Computed values

Na2In2GeSe6 (Cc) | HSE06+D3 | mean atomic volume: 27.0 A^3/atom; vs observed: volume = 28.33 Å³/atom (293 K, diffraction)
tetragonal TlInSe<sub>2</sub> (I4/mcm) | PBE+D3 | mean atomic volume: 27.7 A^3/atom; vs observed: volume = 27.90 Å³/atom (diffraction)
Tb4GaSbS9 (Aea2) | vdW-DF-cx | mean atomic volume: 21.4 A^3/atom; vs observed: volume = 21.94 Å³/atom (293 K, diffraction)
K2AgVS4 (Fddd) | r2SCAN meta-GGA | mean atomic volume: 26.4 A^3/atom; vs observed: volume = 26.18 Å³/atom (diffraction)
stannite Cu<sub>2</sub>ZnSnSe<sub>4</sub> | vdW-DF2 | mean atomic volume: 26.4 A^3/atom; vs observed: volume = 22.93 Å³/atom (diffraction)
cubic Ru<sub>3</sub>Sn<sub>7</sub> (Im-3m) | rev-vdW-DF2 | mean atomic volume: 20.9 A^3/atom; vs observed: volume = 20.46 Å³/atom (293 K, diffraction)
orthorhombic CeRhAs (Pnma) | GGA-PBEsol | mean atomic volume: 19.2 A^3/atom; vs observed: volume = 19.92 Å³/atom (diffraction)
tetragonal LiOH (P4/nmm) | optB88-vdW | mean atomic volume: 8.9 A^3/atom; vs observed: volume = 9.08 Å³/atom (diffraction)
δ-WC | PET-MAD (a learned potential that was trained on r2SCAN), at its own relaxed structure and not DFT's | mean atomic volume: 10.5 A^3/atom; vs observed: volume = 10.32 Å³/atom (diffraction)
rock-salt NiO | r2SCAN+rVV10 | mean atomic volume: 8.9 A^3/atom; vs observed: volume = 9.11 Å³/atom (diffraction)
Tl<sub>3</sub>AsS<sub>4</sub> fangite | OFR2 | mean atomic volume: 27.1 A^3/atom; vs observed: volume = 27.39 Å³/atom (diffraction)
orthorhombic CsCdAuS<sub>2</sub> (Cmme) | GGA-PBE | mean atomic volume: 30.2 A^3/atom; vs observed: volume = 27.93 Å³/atom (diffraction)